DFT results

According to RPBE, EuKPSe4 (P21/m) has an average volume per atom of 33.4 Å³ per atom. In the lab, it shows a volume of 29.30 Å³/atom (173 K, diffraction). At the rev-vdW-DF2 level, InSb2S4Cl (C2/m) shows a lattice parameter a of 19.911 Å, a unit cell dimension b of 3.879 Å, a cell parameter along the c axis of 11.472 Å and a unit cell parameter beta of 118.41 °. As measured, it has a = 19.877, b = 3.852, c = 11.484 Å (293 K, X-ray diffraction, on the paper's own axes). According to r2SCAN+D4, beta-MgMoO4 (C2/m) has a formation energy of -2.53 eV per atom. Experiment gives it a formation enthalpy of -329.9 kcal/mol (298 K). At the MS2 level, TiFe (Pm-3m) shows a magnetization M of 0.00 μB/atom.